First-principles data

We ran rev-vdW-DF2 on PbMgSe$_{2}$ (space group R3m) and found that its hole mass (harmonic mean over directions) is 0.886 m_e. We ran PBE on Fe2GaO4 (space group Imma) (-2.4% biaxial strain in the (001) plane) (remark: doubtful) and found that its density of states within about 0.4 eV of the Fermi level is 0.507 states/eV per atom and its spin polarisation near the Fermi level is 4.48 %. We ran vdW-DF-cx on YNi$_{2}$Si$_{2}$ (space group I4/mmm) and found that its volume is 14.6 Å³/atom. Experimentally, it has a volume of 14.97 Å³/atom (diffraction). When GaBP$_{2}$ (space group R3m) ((0001)-plane biaxial strain: -1.5%) is calculated with PET-OMat-S+D3(BJ) (machine-learned potential), the volume is 15.2 Å³/atom.